DFT results

According to r2SCAN+rVV10, TlTaS3 in #62 has a volume of 23.0 Å³ per atom. In experiments on it, the volume is 22.97 Å³/atom (diffraction). At the DFT-r2SCAN level, Th3IrGa5 in #189 shows a volume of 21.5 Å³ per atom. At the DFT-PBEsol level, RbIn4P2 in #139 shows a lowest optical vibration at Γ of -6 cm⁻¹ and a highest vibration at Γ, without the longitudinal shift of 334 cm⁻¹. At the AMSET in r2SCAN with spin-orbit coupling level, BaSrSeS in #160 (temperature: 300, carriers: electrons, doping: 19) shows a mobility of electrons at 300 K by AMSET of 26 cm²/(V s), a Seebeck coefficient with 10¹⁹ electrons per cm³ at 300 K by AMSET of -284 μV/K and a peak power factor with electrons at 300 K by AMSET of 19.9 μW/(cm K²).